CoPtMn (space group Imm2) / DFT-PBEsol (remark: doubtful) / atomic volume 12.2 Å³/atom
Rb2SrSe2O8 (space group R-3m) / WC / atomic volume 16.2 Å³/atom
Ga2In2SeS2Te (space group Cm) / SevenNet-0+D3(BJ) (machine-learned potential) / atomic volume 26.8 Å³/atom
Y4PdZn2Al (space group R-3m) / r2SCAN+D3(BJ) / atomic volume 22.1 Å³/atom
CuPt7 (space group Fm-3m) / OFR2 / atomic volume 14.7 Å³/atom; vs measured: volume 14.77 Å³/atom (diffraction)
V2Mo (space group Fmmm) / DFT-PBEsol / atomic volume 13.7 Å³/atom
PtNiTa6 (space group Pm-3) / DFT (LDA) / atomic volume 16.1 Å³/atom
NbTaZr2O8F2 (space group P2), +1.5% biaxial strain in the (001) plane / DFT (r2SCAN) / atomic volume 13.5 Å³/atom
HfGe2 (space group P6222) / DFT-PBEsol / atomic volume 17.2 Å³/atom; vs measured: HfGe2 (Cmcm): volume 18.03 Å³/atom (diffraction)
Zn2Li2AsP (space group Cm) / DFT-PBEsol / atomic volume 15.5 Å³/atom
NaBeP (space group P-6m2) / DFT-PBEsol / atomic volume 17.2 Å³/atom
Au4Cr (space group C2/m), +1.5% biaxial strain in the (001) plane / SevenNet-l3i5 (machine-learned potential) / atomic volume 17.6 Å³/atom